Computed values

monoclinic Ti2HfHg3N6 in C2/m, No. 12
functional: PET-OMat-S (machine-learned potential)
average volume per atom: 14.0 A^3/atom

trigonal ordered Sn0.5Ge0.25Si0.25 in P3m1, No. 156, ε_biax = +1.5% in the (11-20) plane
functional: GFN1-xTB (tight binding)
average volume per atom: 27.9 A^3/atom

rhombohedral Rh3Ca2Sb in R-3m, No. 166
functional: r²SCAN
average volume per atom: 19.0 A^3/atom

monoclinic Hg2Ge2P3As in C2, No. 5
functional: r²SCAN
average volume per atom: 23.1 A^3/atom

cubic SnCa3 in Pm-3m, No. 221
functional: r²SCAN
average volume per atom: 31.2 A^3/atom

GaAl3BP5 in R3m, -1% biaxial strain in the (0001) plane
functional: r²SCAN
average volume per atom: 18.5 A^3/atom

monoclinic CoAuNa2O4 in Pm, No. 6
functional: r²SCAN
average volume per atom: 13.8 A^3/atom

tetragonal InCd2AgO4 in I-42m, No. 121
functional: PBEsol
average volume per atom: 16.1 A^3/atom

HfTaMoRu in P4mm
functional: MS0
average volume per atom: 16.5 A^3/atom

tetragonal InZnScLu in I4/mmm, No. 139
functional: PBEsol
average volume per atom: 20.9 A^3/atom

tetragonal Al2Ga3ScN6 in P-4m2, No. 115
functional: WC
average volume per atom: 11.8 A^3/atom

triclinic YLaO4 in P1, No. 1
functional: HSE06
average volume per atom: 14.2 A^3/atom

hexagonal Ir3YB2 in P6/mmm, No. 191
functional: r2SCAN+SOC
average volume per atom: 13.4 A^3/atom
observed: Ir3YB2 (C2/m): volume = 13.18 Å³/atom (diffraction)

chalcopyrite ZnSiP2 in I-42d, No. 122, ε_biax = +1% in the (001) plane
functional: SOGGA11
average volume per atom: 19.1 A^3/atom

orthorhombic MoNbN2 in Pnnm, No. 58
functional: PET-MAD-S 1.6 (machine-learned potential)
average volume per atom: 10.4 A^3/atom

tetragonal AlIrMo6 in P4/mmm, No. 123
functional: PET-MAD-S 1.6 (machine-learned potential)
average volume per atom: 15.2 A^3/atom

GaAl4N5 in Immm, -3% uniaxial strain along [010]
functional: PET-OMat-S (machine-learned potential)
average volume per atom: 8.6 A^3/atom

tetragonal Cu2Ti2Si2AsP in P4mm, No. 99
functional: AM05
average volume per atom: 13.7 A^3/atom

trigonal NaCs2At3 in P-3m1, No. 164
functional: r²SCAN
average volume per atom: 53.1 A^3/atom

monoclinic Rb2SeBr4I2 in C2/m, No. 12
functional: r²SCAN
average volume per atom: 36.7 A^3/atom

cubic ordered Mg0.25Zn1.75Si in P-43m, No. 215
functional: HSE06
average volume per atom: 17.6 A^3/atom

rhombohedral MgCN2 in R-3m, No. 166
functional: PET-MAD-S 1.6 (machine-learned potential)
average volume per atom: 10.9 A^3/atom

rhombohedral Ni2MoSi3 in R3m, No. 160
functional: HSE06
average volume per atom: 13.5 A^3/atom

monoclinic NiC2N2S2 in C2/m, No. 12
functional: BEEF-vdW
average volume per atom: 17.3 A^3/atom
observed: volume = 15.96 Å³/atom (2 K, diffraction)

tetragonal AgTi2 in I4/mmm, No. 139, uniaxial strain ∥ [001]: -1.5%
functional: HSE06
average volume per atom: 17.1 A^3/atom

rhombohedral AuSr2P in R-3m, No. 166
functional: PBEsol
average volume per atom: 30.2 A^3/atom

SrRu2GeAs in I4mm, +1% biaxial strain in the (001) plane
functional: HSE06
average volume per atom: 19.2 A^3/atom

hexagonal SnPd2Zr in P6_3/mmc, No. 194
functional: optB86b-vdW
average volume per atom: 18.5 A^3/atom

Sc4Se3SCl4 in Fmm2, -1% biaxial strain in the (001) plane
functional: LDA
average volume per atom: 22.3 A^3/atom

monoclinic PbO2 in C2/m, No. 12
functional: AM05
average volume per atom: 15.1 A^3/atom
observed: PbO2 (P42/mnm): volume = 13.88 Å³/atom (diffraction)

La2Sb in P4/nmm
functional: optB88-vdW
average volume per atom: 33.1 A^3/atom
observed: La2Sb (I4/mmm): volume = 32.32 Å³/atom (diffraction)

cubic CH4 in I-43m, No. 217
functional: HSE06+D3
remark: doubtful: two programs disagree under rVV10
average volume per atom: 9.4 A^3/atom